First-principles data

crystal & symmetry & theory & V/N [Å3/atom] & observed \\
\hline
graphite (C) & P6$_{3}$/mmc & rev-vdW-DF2 & 8.7 & volume = 8.82 Å³/atom (diffraction) \\
trigonal CdMnTe$_{2}$ & P$\bar{3}$m1 & DFT-PBEsol & 25.0 & - \\
tetragonal ordered Hf$_{0.25}$Ti$_{0.5}$Zr$_{0.25}$O$_{2}$ & P422 & MS2 & 10.4 & - \\
SiSe2 & Ibam & DFT (LDA) & 26.3 & volume = 28.28 Å³/atom (diffraction) \\
monoclinic GeSi$_{3}$TiV & C2 & DFT-PBE & 14.0 & - \\
MgHg3O4 & P3m1 & DFT (LDA) & 15.4 & - \\
monoclinic ordered Sb$_{2}$S$_{1.5}$Se$_{1.5}$ & P2$_{1}$/m & PBE+D3(BJ) & 24.9 & - \\
TiTaCo6 & P4/mmm & SevenNet-0 (machine-learned potential) & 11.8 & - \\
ZrNiAl & P-62m & DFT-PBE & 16.1 & - \\
B2 CoTi & Pm$\bar{3}$m & DFT-PBE & 13.2 & - \\
La4N2Se3 & Pnnm & DFT-PBE & 26.3 & - \\
rhombohedral GaO$_{3}$Sc & R3c & DFT-PBEsol & 10.6 & - \\